Calculated properties

La2Pd9In in Cmmm / r2SCAN meta-GGA / average volume per atom: 18.9 A^3/atom
CH3O3 in P21/c / r2SCAN+rVV10 / average volume per atom: 8.2 A^3/atom; vs observed: volume = 9.11 Å³/atom (295 K, diffraction)
Sr2CaSiO in P4/mmm / r2SCAN meta-GGA / average volume per atom: 24.0 A^3/atom
Ca2RhSn2 in C2/m / r2SCAN meta-GGA / average volume per atom: 25.5 A^3/atom
Sr3Co2CmO8 in Cm / r2SCAN+U / average volume per atom: 12.7 A^3/atom
AsSe5Y6 in C2/m / r2SCAN meta-GGA / average volume per atom: 24.1 A^3/atom
Ga3PtSr2Zn4 in P-4m2 / r2SCAN meta-GGA / average volume per atom: 20.0 A^3/atom
F6Fr2Se in P-3m1 / r2SCAN meta-GGA / average volume per atom: 20.2 A^3/atom
Ag3O12Pd4Y in Im-3 / r2SCAN meta-GGA / average volume per atom: 11.3 A^3/atom
MnNiRuSi in F-43m / r2SCAN meta-GGA / average volume per atom: 12.3 A^3/atom
MoPd4W in P4/mmm / r2SCAN meta-GGA / average volume per atom: 15.0 A^3/atom
C10H15Cl2CrO in P-1 / r2SCAN+rVV10 / average volume per atom: 9.8 A^3/atom